Calculated properties

Calculations on 3R-copper aluminum oxide (uniaxial strain ε = +1% along [0001]) with HSE06 (remark: doubtful: two programs disagree under PBEsol) yield a hole mass (harmonic mean over directions) of 3.022 m_e. Measurements on unstrained CuAlO2 (delafossite 3R, R-3m) find a hole mass of 0.6 m_e (single crystal, in the basal plane, 300 K, ARPES).

Calculations on W2ReS4Se2 (space group Cm) (at 2 GPa) with r2SCAN+D3(BJ) yield a theoretical band gap of 0.0 eV.

Calculations on Mg2Cd2SeTe3 (space group Amm2) with PBEsol yield an onset of strong absorption (10 per μm) of 2.527 eV, a reflectance at 589 nm of 25.61 %, a refractive index at 589 nm of 3.035, an extinction coefficient at 589 nm of 0.200, a refractive index at 193 nm of 1.546 and an extinction coefficient at 193 nm of 2.343.

Calculations on TaIrCoZn (space group F-43m) with rMS-RPBEl yield a volume of 14 Å³ per atom.

Calculations on MgZn6Se5Te2 (space group R3m) ((0001) biaxial strain, ε = -0.8%) with r2SCAN yield a lattice constant a of 4.088 Å, a lattice constant c of 71.44 Å, a density of 5.140 g/cm³, a mean distance to the nearest neighbour of 2.494 Å, a shortest distance from Te to its first shell of neighbours of 2.572 Å and a longest distance from Te to its first shell of neighbours of 2.674 Å.

With r2SCAN, we obtain for Sc2SbS (space group R-3m) a volume of 21 Å³ per atom.

With HSE06, we obtain for Hg2Zn3SSe4 (space group R3m) a volume of 25 Å³ per atom.

With LAK, we obtain for BaMoPO6 (space group P312) a net magnetic moment of 0.1 μB per atom.

Calculations on Ba3Cu2O5 (space group Immm) with CHGNet 0.3.0 (machine-learned potential) yield a shear modulus (Hill average) of 36.19 GPa, a Young's modulus (Hill average) of 95.33 GPa, a Poisson's ratio (Hill average) of 0.317, a longitudinal speed of sound in a polycrystal of 4.698 km/s, a transverse speed of sound in a polycrystal of 2.431 km/s and an elastic Debye temperature of 316.4 K.

With r2SCAN, we obtain for SnGe2Si13 (space group P-42m) an elastic constant C33 of 153.0 GPa, an elastic constant C44 of 75.69 GPa, a Poisson's ratio (Hill average) of 0.212, a Vickers hardness (empirical estimate) of 9.566 GPa, a longitudinal speed of sound in a polycrystal of 7.504 km/s and a transverse speed of sound in a polycrystal of 4.534 km/s.

With r2SCAN, we obtain for Mn2Fe3GaS8 (space group R-3m) (remark: doubtful: the cell isn't fully relaxed) a volume of 17 Å³ per atom.

With r2SCAN, we obtain for Ti3Pd4Si4 (space group Immm) a theoretical band gap of 0.0 eV.

Calculations on TiTa2Mo (space group P4/mmm) with PET-OMat-S (machine-learned potential) yield a lowest optical phonon at the zone centre (negative if imaginary) of 87.38 cm⁻¹.

With r2SCAN, we obtain for HfSn3S7Se (space group R3m) ((0001) biaxial strain, ε = -1.6%) a hole mass (harmonic mean over directions) of 0.858 m_e, an energy relative to the unstrained cell of 4.162 meV/atom and a mean in-plane stress, positive in tension of -1.708 GPa.

With HSE03, we obtain for Ni2Cu4Al (space group R3m) ((0001) biaxial strain, ε = -2.4%) a theoretical band gap of 0.0 eV.

With r2SCAN, we obtain for hexagonal lanthanum oxysulfide ((0001) biaxial strain, ε = +4.5%) a lowest optical phonon at the zone centre (negative if imaginary) of 96.91 cm⁻¹.

Calculations on W4BC (space group P2/c) ((100) biaxial strain, ε = +0.75%) with r2SCAN yield a lattice constant a of 4.693 Å, a lattice constant b of 6.168 Å, a lattice constant c of 5.334 Å, a density of 16.31 g/cm³, a mean distance to the nearest neighbour of 2.129 Å and a shortest distance from W to its first shell of neighbours of 2.111 Å.

Calculations on LaSeH (space group P-6m2) with SCAN yield a volume of 20 Å³ per atom.

Calculations on Ta2Ni3 (space group P4/nmm) with rSCAN yield a density of states within about 0.2 eV of the Fermi level of 0.444 states/eV per atom.

Calculations on Pb3SnSe3Te (space group Amm2) with GFN1-xTB (tight binding) yield a bulk modulus of 89 GPa.

Calculations on Ba2AgB2O6 (space group C2/m) with PBEsol yield a reflectance at 589 nm of 9.333 %, a refractive index at 589 nm of 1.847, an extinction coefficient at 589 nm of 0.209, a refractive index at 193 nm of 2.358 and an extinction coefficient at 193 nm of 0.431.

With PBEsol, we obtain for Sr3Al2O6 (space group R-3c) a formation energy of -2.8 eV per atom. In the lab, Sr3Al2O6 (Pa-3) shows a formation enthalpy of -844.79 kcal/mol (298 K).

Calculations on InGaAl4Se6 (space group Cm) with HSE06+D3 yield a theoretical smallest direct gap of 2.515 eV.

Calculations on TaNb3As4 (space group P2_1/m) (pressure: 3 GPa) with PBEsol yield a density of 9.152 g/cm³, a mean distance to the nearest neighbour of 2.534 Å and a mean distance from the As site to its 6 nearest neighbours of 2.704 Å.

With LDA, we obtain for ZnHg3P8 (space group C2/m) a theoretical band gap of 0.0 eV.

Calculations on RuRe3 (space group P2_1/m) with PBEsol yield a volume of 14 Å³ per atom.

Calculations on Hf3TiC2Te2 (space group P-3m1) with r2SCAN yield a volume of 17 Å³ per atom.

With PBEsol, we obtain for La5P4Sb (space group C2/m) (-0.5% biaxial strain in the (001) plane) a longest distance from Sb to its first shell of neighbours of 3.154 Å and a strain normal to the (001) plane of 0.363 %.

With r2SCAN+rVV10, we obtain for Ta2NbWSe8 (space group Pmm2) a theoretical band gap of 0.0 eV.

With PET-OMat-S (machine-learned potential), we obtain for GdMnRuGe2 (space group I-4m2) ((001) biaxial strain, ε = +2%) a volume of 18 Å³ per atom.

Calculations on cubic Laves phase PuPt2 with PBEsol yield a volume of 18 Å³ per atom. Experiment gives it a volume of 18.53 Å³/atom (diffraction).

Calculations on 1T-hafnium disulfide with HSE06+D3 yield a theoretical band gap of 2.0 eV. As measured, it has a band gap of 1.9 eV.